DFT results

Task: estimate the DFT (PBEsol) result for TaNb3Mo4 in Pmmm (+1.6% [010] uniaxial strain, lateral dimensions fixed).
Answer: electronic density of states near the Fermi level (within about 0.2 eV) 0.612 states/eV per atom, strain energy per atom 4.770 meV atom⁻¹ and tension-positive uniaxial stress 5.396 GPa

Task: estimate the r2SCAN meta-GGA result for Ga3PAsSb in C222.
Answer: directionally averaged hole effective mass (harmonic mean) 0.122 m0

Q: What does optB88-vdW give for SrAgPt2Sn in I-4m2 (using the SrMgPt2Sn cell parameters)?
A: The calculated electronic band gap is 0.00 eV.

Q: What does AFQMC give for TeAsI in P2_1/m?
A: The cohesive energy E_c is 2.373 eV atom⁻¹.

Q: What does PET-MAD-S 1.6 (machine-learned potential) give for monoclinic WO3 in P2_1/c (uniaxial strain ε = +2% along [010])?
A: The average volume per atom is 13.7 Å^3/atom.
Measurements on unstrained WO3 (P21/c) find a volume of 13.24 Å³/atom (diffraction).

Task: estimate the HSE06 hybrid DFT result for GaSb (-1% isotropic strain within the (001) plane).
Answer: calculated electronic band gap 0.85 eV
In the lab, unstrained GaSb (F-43m) shows a band gap of 0.67 eV.

Task: estimate the DFT (PBEsol) result for Nb7Au in P4/mmm (remark: doubtful: the average over energy may be far from the value at the Fermi level itself, and can even change the other way).
Answer: electronic density of states near the Fermi level (within about 0.2 eV) 0.885 states/eV per atom

Task: estimate the DFT (PBEsol) result for AgCuHgSnS4 in I-4 (+1.5% isotropic strain within the (100) plane).
Answer: strain energy per atom 1.654 meV atom⁻¹ and half-trace of the in-plane stress tensor (compression negative) 0.804 GPa